DFT results

We ran HSE06 on monoclinic BaF7MgTi (space group P21/c) and found that its calculated VBM–CBM gap is 3.4 eV.
When monoclinic Nd2NpRb2S6 (space group C2/m) is calculated with HSE06 (remark: 4f levels left out), the calculated VBM–CBM gap is 2.9 eV.
When monoclinic Cs3Dy2S6Y (space group C2/m) is calculated with r2SCAN+rVV10 (remark: 4f levels left out), the calculated VBM–CBM gap is 2.4 eV.
We ran GW (G0W0 from r2SCAN) on CsI (space group Fm-3m) and found that its calculated VBM–CBM gap is 6.5 eV. As measured, CsI (Pm-3m) has a band gap of 6.2 eV.
When Ni8PdS8 (space group Fm-3m) is calculated with r2SCAN, the calculated VBM–CBM gap is 0.0 eV.
We ran r2SCAN+rVV10 on tetragonal Ca2LaN (space group P4/nmm) and found that its calculated VBM–CBM gap is 0.0 eV.
When Ba2PtAu3Sb4 (space group P-4m2) is calculated with r2SCAN+rVV10, the calculated VBM–CBM gap is 0.0 eV.
When Rb2AgEuCl6 (space group Fm-3m) is calculated with HSE06, the calculated VBM–CBM gap is 1.1 eV.
When K2MnU3O12 (space group R-3m) is calculated with HSE06, the calculated VBM–CBM gap is 3.0 eV.
We ran r2SCAN+rVV10 on monoclinic Bi3PdSr3 (space group C2/m) and found that its calculated VBM–CBM gap is 0.0 eV.
We ran HSE06 on monoclinic C14H14N4O7 (space group P21) and found that its calculated VBM–CBM gap is 2.6 eV.
When cubic In2O7V2 (space group Fd-3m) is calculated with HSE06, the calculated VBM–CBM gap is 2.0 eV.